Simulation summary

C30H10F6N2O4S2 [P21/c] was studied in HSE06+D3(BJ), where its theoretical band gap equals 1.56 eV.
InN [F4̄3m] (sheared by +4.5% between the [110] and [001] axes) was studied in HSEsol, where its theoretical band gap equals 0.44 eV. As measured, unstrained InN (zincblende, F-43m) has a band gap of 0.61 eV (direct).
Within LDA, PbCoRh₂ [I4/mmm] is found to have a theoretical band gap of 0.00 eV.
Within HSE, ordered Cd₀.₆Zn₀.₄Se [Imm2] is found to have a theoretical band gap of 1.78 eV. Experiment gives Cd0.6Zn0.4Se (alloy, hexagonal wurtzite, P63mc) a band gap of 2.2 eV (film, 300 K, optical transmission).
NiPtFeMn [P4mm] was studied in GGA-PBEsol (remark: not the ground state), where its theoretical band gap equals 0.00 eV.
HgB2GeO6 [R-3] (-2.25% biaxial strain in the (11-20) plane) was studied in HSE, where its theoretical band gap equals 4.04 eV.
Within HISS, GaY₂CaO [P4/mmm] is found to have a theoretical band gap of 0.00 eV.
BiAsSb₂S₃Te₃ [Pm] was studied in LDA (remark: doubtful: the gap is so narrow that the bands may be crossed or inverted), where its theoretical band gap equals 0.09 eV.
In5P2As3 [I-4m2] (+0.8% biaxial strain in the (110) plane) was studied in revPBE0 (remark: doubtful: the k-mesh, or the interpolation on it, may be too coarse), where its theoretical band gap equals 1.23 eV. In experiments on In5P2As3 (alloy, F-43m), the band gap is 0.79 eV (film, 77 K, photoluminescence).
PbAuPdZr [F4̄3m] was studied in r²SCAN, where its theoretical band gap equals 0.00 eV.
C₈H₂₀AuF₆N₄P [C2/m] (under 4 GPa) was studied in rVV10, where its theoretical band gap equals 3.19 eV.
Ti₂NbSiC₄ [P3m1] was studied in HSE, where its theoretical band gap equals 0.00 eV.
Within HSE, SnNaF₂I [P2₁/m] is found to have a theoretical band gap of 3.71 eV.
Within HSE, Ni₂BiF₉ [P321] is found to have a theoretical band gap of 0.00 eV.
Within r²SCAN+D3(BJ), TiBrI₂ [Ama2] is found to have a theoretical band gap of 0.00 eV.
Pb₄H₆Cl₁₀Si₄ [P1̄] (under 3 GPa) was studied in rMGGAC, where its theoretical band gap equals 2.41 eV.
MnSr₃N₃ [P6₃/m] ((0001) plane strained biaxially by +1%, remaining dimensions unchanged) was studied in HSE, where its theoretical band gap equals 0.00 eV.
HgZrS₂ [R3̄m] was studied in vdW-DF-cx, where its theoretical band gap equals 0.00 eV.
NaLiRaSnSe4 [I-4] was studied in DD-r²SCANH, where its theoretical band gap equals 3.50 eV.
Within rVV10, MoZrSe₄ [Cm] (using the TiMoSe₄ cell parameters) is found to have a theoretical band gap of 0.00 eV.
GaIn₂Ti₉N₃ [P3̄m1] was studied in WC, where its theoretical band gap equals 0.00 eV.
chalcopyrite-type CuPN₂ (-2.4% [001] uniaxial strain) was studied in mBJ, where its theoretical band gap equals 2.40 eV.
MnNiSb₂O₈ [Cmmm] was studied in HSE, where its theoretical band gap equals 1.59 eV.
InAgS₂ [R3̄m] (under 8 GPa) was studied in HSE, where its theoretical band gap equals 0.83 eV. Measurements on InAgS2 (chalcopyrite, I-42d) at ambient pressure find a band gap of 1.9 eV (298 K, low-temperature form).
AgNbGe₂ [P4/nmm] was studied in HSE03, where its theoretical band gap equals 0.00 eV.
ZnMn₂C [R3̄m] was studied in LDA, where its theoretical band gap equals 0.00 eV.
Within HSE, CaRh2S6 [P-31m] is found to have a theoretical band gap of 0.00 eV.
AlGaInAs₃ [I4mm] was studied in SCAN, where its theoretical band gap equals 0.00 eV.
GaAl4P4As [R3m] (+3.6% shear strain between [0001] and [11-20]) was studied in HSE, where its theoretical band gap equals 1.93 eV.
Within r²SCAN, ScAuSe₂ [P3m1] (using the AgScSe₂ cell parameters) is found to have a theoretical band gap of 0.98 eV.
Within evGW0@PBEsol, wurtzite-kesterite ZnCu₂SiS₄ ((001) plane strained biaxially by -4.5%, remaining dimensions unchanged) is found to have a theoretical band gap of 2.96 eV. Measurements on unstrained ZnCu2SiS4 (α, orthorhombic) find a band gap of 3.04 eV.
Within mBJ, K2AlGaSe4 [P1] is found to have a theoretical band gap of 3.78 eV.